Simulation summary

compound, space group, system, functional, remark, result, observed
GaBNSb, P3m1, -, DFT (PBE), -, density of states within about 0.4 eV of the Fermi level 0.145 states/eV per atom, -
Pd6Si2Ge, P3, -, DFT (PBE), -, density of states within about 0.4 eV of the Fermi level 0.211 states/eV per atom, -
BaIn4Si3, P4/mmm, "germanium substituting for silicon (8-fold site), with 16.7% germanium", revPBE, -, density of states within about 0.4 eV of the Fermi level 0.481 states/eV per atom, -
TaNb2CN2, Immm, "neutral Ta-on-Nb antisite, 30-atom cell", r2SCAN meta-GGA, "doubtful: the cells may differ in a second way, such as a distortion that only some of them made, so their differences needn't come from the stated change", density of states within about 0.4 eV of the Fermi level 0.353 states/eV per atom, -
Sb3Se8, R-3, -, revPBE, -, density of states within about 0.4 eV of the Fermi level 0.365 states/eV per atom, -
Heusler TiAlCo2, Fm-3m, -, DFT (PBE), doubtful, "density of states within about 0.4 eV of the Fermi level 0.784 states/eV per atom; largest spin moment on one atom 0.000 μB; Drude plasma energy (mean over directions) 3.557 eV; resistivity times mean free path, ρλ (mean over directions) 9.578 10⁻¹⁶ Ω m²; energy of mixing from TiCo and AlCo in the Pm-3m structure -116.4 meV/atom; spin polarisation near the Fermi level 54.84 %", ordered moment = 0.35 μB (for Co)
VCo3N, Pm-3m, -, DFT (PBEsol), -, density of states within about 0.4 eV of the Fermi level 1.162 states/eV per atom; spin polarisation near the Fermi level 30.10 %; largest spin moment on one atom 1.243 μB, -
PdGa5, I4/mcm, "lead substituting for gallium (2-fold site), 1-in-20 replacement", r2SCAN meta-GGA, -, density of states within about 0.4 eV of the Fermi level 0.234 states/eV per atom, -
NiCuAl, P3m1, "germanium substituting for aluminum, with 25% germanium", DFT (PBE), -, density of states within about 0.4 eV of the Fermi level 0.579 states/eV per atom, -
KCu4S3, P4/mmm, "bromine substituting for sulfur (8-fold site), 1-in-12 replacement", rSCAN, doubtful, density of states within about 0.4 eV of the Fermi level 0.329 states/eV per atom, -
tetragonal WSi2, I4/mmm, "Zr substituting for W, 1 in 9", DFT (PBE), -, density of states within about 0.4 eV of the Fermi level 0.209 states/eV per atom, -
HfZr2Ti2N5, C2/m, -, SCAN, -, density of states within about 0.4 eV of the Fermi level 0.388 states/eV per atom, -
Ti4AlN5, R-3m, -, vdW-DF-cx, -, density of states within about 0.4 eV of the Fermi level 0.317 states/eV per atom, -
Hf5Al2C3, R-3m, "nitrogen substituting for carbon (site 2 of 2), 1-in-9 replacement", DFT (PBE), -, density of states within about 0.4 eV of the Fermi level 0.285 states/eV per atom, -
HfTi2N3, P-3m1, -, r2SCAN meta-GGA, -, density of states within about 0.4 eV of the Fermi level 0.359 states/eV per atom, -
Hf2Zr2TiWN6, C2, -, vdW-DF-cx, -, density of states within about 0.4 eV of the Fermi level 0.367 states/eV per atom; energy of mixing from HfZrTiN3 and HfZrWN3 in the Imm2 structure -11.62 meV/atom, -